Ni (space group Fm-3m, No. 225) / r²SCAN / atomic volume: 10.5 Å³ per atom [measured: volume = 10.94 Å³/atom (diffraction)]
HfMoN2 (space group P-6m2), (11-20) surface, 4.5 Å film / vdW-DF-C09 (remark: doubtful: it includes the strain energy of another functional's geometry) / E_surf: 2.23 J m⁻²
w-BN (space group P63mc) / revPBE / calculated maximum gap around the Fermi energy: 5.408 eV / calculated electronic gap between occupied and empty levels: 5.408 eV [measured: BN (phase not stated): band gap = 6.0 eV]
O3-NaScO2, lead substituting for scandium (Pb_Sc), on 1 of 7 sublattice sites / PBEsol / a: 3.191 Å / c lattice constant: 16.34 Å / average of the 6 shortest interatomic distances from the doping site: 2.321 Å / relative change in volume per atom: 3.614 %
CoCu2(110) surface (space group I4/mmm, No. 139), 6.9-Å-thick slab / r²SCAN / E_vac − EF: 4.51 eV
GeSiC2 (space group P3m1, No. 156), neutral germanium-on-carbon antisite defect (Ge_C) (next to 4 Si), 32-atom supercell, referenced to the pure elements / r²SCAN (remark: doubtful: it includes the strain energy of another functional's geometry) / defect formation enthalpy ΔHf: 4.77 eV
YSc2AlN4 (space group Cm, No. 8) / PET-OMAD-S (machine-learned potential) (remark: without LO-TO splitting) / highest phonon wavenumber at q = 0 (without LO–TO splitting): 652 1/cm
MgZnO2 (space group P3m1), (11-20) surface, 4.9 Å film / PBE+D3 / E_vac − E_CBM: 3.41 eV
AlN(001) surface (space group Fm-3m, No. 225), 6.1-Å-thick slab / PBE0@PBE / calculated Eg^dir: 5.029 eV [measured: AlN (F-43m): smallest direct gap = 5.93 eV (film, spectroscopic ellipsometry)]
WMo3S7Te (space group P3m1, No. 156), antimony substituting for molybdenum (Sb_Mo) (site 3 of 3), on 1 of 9 sublattice sites / PBE+D3(BJ) / calculated electronic gap between occupied and empty levels: 0.000 eV
Ru2PAs (space group Pmn21, No. 31) / PBEsol / heat of formation: -0.44 eV atom⁻¹
MgAl2SiO6 (space group P-3m1, No. 164), neutral magnesium-on-aluminum antisite defect (Mg_Al), 40-atom supercell, referenced to the pure elements / r2SCAN+D4 (remark: doubtful: it includes the strain energy of another functional's geometry) / defect formation enthalpy ΔHf: 3.20 eV
Na2HgO2 (space group I4/mmm, No. 139), cadmium substituting for sodium (Cd_Na), on 1 of 10 sublattice sites / PBE / a: 3.450 Å / c lattice constant: 13.70 Å / average of the 5 shortest interatomic distances from the doping site: 2.357 Å / relative change in volume per atom: 0.394 %
Ag3In (space group P-3m1), neutral Ag vacancy (next to 12 Ag), 36-atom cell / PBEsol (remark: doubtful) / DOS near EF (about ±0.4 eV): 0.285 states/eV per atom
rock-salt NbC (space group Fm-3m), Cl substituting for C, 12.5% Cl / r²SCAN / DOS near EF (about ±0.4 eV): 0.439 states/eV per atom
NbMo2(100) surface (space group Fmmm, No. 69), 6.3-Å-thick slab / LDA / DOS near EF (about ±0.2 eV): 1.362 states/eV per atom
Cu3Se2 (space group Cm), In substituting for Cu (7-fold site), 1 in 18 / PBEsol / ΔE_sub: -0.04 eV
ScZr3N (space group Cmcm) / revTPSS (remark: doubtful: the average over energy may be far from the value at the Fermi level itself, and can even change the other way) / DOS near EF (about ±0.4 eV): 0.692 states/eV per atom
AgP2(001) surface (space group P21/c, No. 14), 10.7-Å-thick slab / PBEsol / average nearest-neighbour interatomic distance: 2.256 Å / height difference between the highest and lowest nuclei in the film: 9.569 Å / shortest interatomic distance d_min: 2.107 Å
Zn3CdS2SeTe (space group Cm) / PBEsol / directionally averaged hole effective mass (harmonic mean): 0.245 m_0 / energy of mixing ΔE_mix (reference states: Cd4S2SeTe and Zn4S2SeTe, both in space group Pm): 14.95 meV per atom
InGaAs2 (space group P3m1, No. 156), neutral indium-on-gallium antisite defect (In_Ga), 36-atom supercell, referenced to the pure elements / PBEsol / defect formation enthalpy ΔHf: 0.14 eV
rock-salt HfN (space group Fm-3m), (001) surface, 13.6 Å film / PBEsol / E_vac − EF: 2.41 eV [measured: HfN (Fm-3m): work function = 3.7 eV]
CsCu2I3 (space group Cmcm), Te substituting for I (5-fold site), 1 in 12 / r2SCAN+D3(BJ) / total spin moment per cell: 1 μB / highest spin moment of any atom: 0.177 μB
PdF2-type MgF2(001) surface, 7.5-Å-thick slab / PBE / ionization potential (IP): 8.14 eV
Nb2AsP(010) surface (space group Imm2, No. 44), 5.2-Å-thick slab / PBEsol / E_vac − EF: 4.54 eV
AlSb, (110)-cut slab, about 9 Å thick, with arsenic in place of the outermost antimony / r²SCAN / ionization potential (IP): 5.24 eV
B6P (space group R-3m, No. 166), carbon substituting for phosphorus (C_P), on 1 of 4 sublattice sites / PBE (remark: doubtful: the moment doesn't fit the electron count, so bands are partly filled on this k-mesh) / calculated maximum gap around the Fermi energy: 2.469 eV / calculated electronic gap between occupied and empty levels: 0.000 eV [measured: undoped B6P (R-3m): band gap = 3.3 eV (300 K, indirect)]
TaNbVN3 (space group Amm2), neutral V vacancy, 30-atom cell / PBE / average outward displacement of the defect's nearest neighbors: 0.134 Å / maximum change in position of a host atom: 0.161 Å
alpha-SnO (space group P4/nmm), Bi substituting for Sn, 1 in 16 / r2SCAN+rVV10 / DOS near EF (about ±0.4 eV): 0.081 states/eV per atom
LiHg3 (space group P63/mmc, No. 194), neutral interstitial hydrogen (H_i), biaxially strained by +1.2% in the (0001) plane, supercell of 24 atoms, mercury-rich / PBEsol / defect formation enthalpy ΔHf: 1.19 eV
Ti3Ta2NbC6 (space group P2/m, No. 10) / r²SCAN / DOS near EF (about ±0.4 eV): 0.276 states/eV per atom / energy of mixing ΔE_mix (reference states: TiTaC2 and TiNbC2, both in space group P2/m): -1.324 meV per atom
Ga5As4Sb (space group Cm, No. 8), silicon substituting for arsenic (Si_As) (site 3 of 4), on 1 of 12 sublattice sites / PBEsol / a: 13.49 Å / b-axis length: 4.039 Å / c lattice constant: 9.951 Å / average of the 4 shortest interatomic distances from the doping site: 2.384 Å / relative change in volume per atom: -0.380 %